Computed values

r2SCAN run on ZrRuIrAl in F4̄3m (remark: doubtful: the gap is so narrow that the bands may be inverted) finished: hole eff. mass (directional harmonic avg.) = 0.106 m₀
LDA run on Ag₃Ge in Pm3̄m finished: formation energy from the elements = 0.1 eV atom⁻¹
HSE06 run on SrZrO₂S in P4mm finished: calculated minimum vertical band gap = 4.668 eV, hole eff. mass (directional harmonic avg.) = 1.065 m₀
AM05 run on YInV₂O₈ in I4̄ finished: calculated minimum vertical band gap = 1.998 eV
HSE06 run on NiSb₂ in Fm3̄m finished: formation energy from the elements = -0.1 eV atom⁻¹ [experiment: NiSb2 (ε, Pnnm): formation enthalpy -74.1 kJ/mol]
SOGGA run on TiNbMoSi₅ in P4/mmm finished: formation energy from the elements = -0.2 eV atom⁻¹
PBEsol run on Cd₇S₃SeTe₃ in R3m (remark: without LO-TO splitting) finished: highest-frequency Γ mode without LO–TO splitting = 283 1/cm
LDA run on LiCa₂BiO in P4/mmm finished: formation energy from the elements = -1.9 eV atom⁻¹
HSE06 run on Au₂Ga₂GeO₆ in C2/m, at 9 GPa finished: calculated E_gap = 1.5 eV
LDA run on BaLaAl2Ge2 in P-3m1 finished: electronic DOS in a window of about ±0.2 eV centered on the Fermi energy = 0.458 states/eV per atom
HSE06 run on Nb₃C₂P in P6₃/mmc finished: calculated E_gap = 0.0 eV
r²SCAN+D3(BJ) run on ordered Rb₀.₅K₀.₅LiSe in P4mm, under biaxial strain of +1.5% in the (110) plane finished: ΔE vs. the undeformed cell = 2.081 meV/atom, mean biaxial stress (tension positive) = 0.864 GPa
r²SCAN+SOC run on TiAsTe in C2/m finished: electronic DOS in a window of about ±0.4 eV centered on the Fermi energy = 0.226 states/eV per atom
vdW-DF-cx run on Ruddlesden–Popper Ba₃Hf₂S₇ in I4/mmm finished: me* = 0.25 m₀
LDA run on Cs₂SICl₃Br₂ in Fmm2 finished: cell volume per atom = 30 Å3/atom
PBEsol run on NbP₂ in C2/m, under uniaxial strain of +3.6% in the [010] direction, other dimensions fixed (remark: without LO-TO splitting) finished: highest-frequency Γ mode without LO–TO splitting = 428 1/cm
PET-OMAD-S (machine-learned potential) run on WVSiGe₃ in Amm2 finished: polycrystalline shear modulus in the Voigt-Reuss-Hill approximation = 129.5 GPa, E_VRH = 310.5 GPa, Poisson's ratio νH in the Hill approximation = 0.199, longitudinal sound velocity vl (polycrystalline) = 6.063 km s⁻¹, speed of sound (shear waves, polycrystal) = 3.718 km s⁻¹, Debye temperature (elastic) = 504.5 K
HSE06 run on LaPd₂Si in R3̄m finished: Debye temperature (elastic) = 214.5 K
PBEsol run on Mg₅Co in P4/mmm finished: ρ × λ parallel to the c axis = 11.22 10⁻¹⁶ Ω m²
PBEsol run on LiAg in R3̄m finished: cell volume per atom = 16 Å3/atom [experiment: LiAg (Pm-3m): volume 15.90 Å³/atom (diffraction)]
r2SCAN run on V₆PtGa in Pm3̄ finished: cell volume per atom = 14 Å3/atom
r2SCAN run on Ruddlesden-Popper Ba2PbO4 in I4/mmm finished: lowest ω_opt(Γ) (< 0 if imaginary) = 72.08 1/cm, mean high-frequency relative permittivity = 4.630, mean long-wavelength refractive index = 2.152
PBEsol run on PtSiS in Pca21 finished: low-frequency dielectric constant = 19
rSCAN run on ordered LiBa₀.₅Sr₀.₅As in P3̄m1 (remark: doubtful: it includes the strain energy of another functional's geometry) finished: formation energy from the elements = -1.2 eV atom⁻¹